{"compound": "Ga7P6Sb", "space_group": "R3m, #160", "method": "LDA", "computed band gap [eV]": 0.00}
{"compound": "CaBi2HfO6", "space_group": "R3, #146", "method": "HSE06", "computed band gap [eV]": 4.40}
{"compound": "Mg3Cd2ZnS6", "space_group": "P-4m2, #115", "method": "SCAN0", "computed band gap [eV]": 4.27}
{"compound": "ZnTl2Se4", "space_group": "P-42m", "method": "HSE06", "computed band gap [eV]": 0.87}
{"compound": "CsPbBr3", "space_group": "Cmcm, #63", "system": "+1.2% biaxial strain in the (010) plane", "method": "r²SCAN", "computed band gap [eV]": 3.07}
{"compound": "HRhSe2", "space_group": "Pmn21, #31", "system": "on the lattice of HRhS2", "method": "HSE06+D3(BJ)", "computed band gap [eV]": 0.41}
{"compound": "Sc2Fe3Ir", "space_group": "R-3m, #166", "method": "AM05", "computed band gap [eV]": 0.00}
{"compound": "Cu2TiSnO6", "space_group": "Pmm2, #25", "method": "HSE06+D3(BJ)", "remark": "not the ground state", "computed band gap [eV]": 3.13}
{"compound": "monoclinic GaTe", "space_group": "C2/m", "method": "HSEsol", "computed band gap [eV]": 1.62, "experimental value": "band gap = 1.7 eV (monoclinic)"}
{"compound": "Cs2BaCd2Se4", "space_group": "C2/m, #12", "system": "+2.4% uniaxial strain along [100]", "method": "HSE06", "computed band gap [eV]": 2.37}
{"compound": "Ga2AlPAs2", "space_group": "P3m1, #156", "system": "+1.5% biaxial strain in the (0001) plane", "method": "GW (G₀W₀@r2SCAN)", "computed band gap [eV]": 2.01}
{"compound": "RbKNaP", "space_group": "P63mc, #186", "method": "HSE06", "computed band gap [eV]": 0.88}
{"compound": "LuO3", "space_group": "Cmcm, #63", "system": "-1% biaxial strain in the (001) plane", "method": "AM05", "computed band gap [eV]": 0.00}
{"compound": "Ag2CdGeSe4", "space_group": "I-4, #82", "method": "SCAN", "computed band gap [eV]": 0.41}
{"compound": "Y3Pd2Cu", "space_group": "P4/mmm, #123", "method": "HSE06", "computed band gap [eV]": 0.00}
{"compound": "Mo3Pb", "space_group": "Pm-3n, #223", "method": "HSE12s", "computed band gap [eV]": 0.00}
{"compound": "Li2LuBiTe4", "space_group": "P2/m, #10", "method": "HSE06", "computed band gap [eV]": 1.79}
{"compound": "AuCN", "space_group": "P6mm, #183", "method": "optB88-vdW", "computed band gap [eV]": 0.94}
{"compound": "infinite-layer SrCuO2", "space_group": "P4/mmm", "system": "+3.6% uniaxial strain along [110]", "method": "HISS", "computed band gap [eV]": 0.00, "experimental value": "unstrained SrCuO2 (phase not stated): optical gap = 1.8 eV"}
{"compound": "Sb2S2Te", "space_group": "R-3m, #166", "method": "TASK", "computed band gap [eV]": 1.26}
{"compound": "InAl2P3", "space_group": "I-4m2, #119", "system": "+2% biaxial strain in the (001) plane", "method": "DD-PBE0", "computed band gap [eV]": 2.19}
{"compound": "W3VCN", "space_group": "Imm2, #44", "method": "HSE12s", "computed band gap [eV]": 0.00}
{"compound": "chalcopyrite MgSiAs2", "space_group": "I-42d", "method": "HSE06", "computed band gap [eV]": 1.81, "experimental value": "band gap = 1.83 eV"}
{"compound": "InAlP2", "space_group": "I-42d, #122", "method": "HISS+SOC", "computed band gap [eV]": 2.59, "experimental value": "In0.5Al0.5P (zincblende random alloy, F-43m): smallest direct gap = 2.6 eV (film, low-temperature optical absorption)"}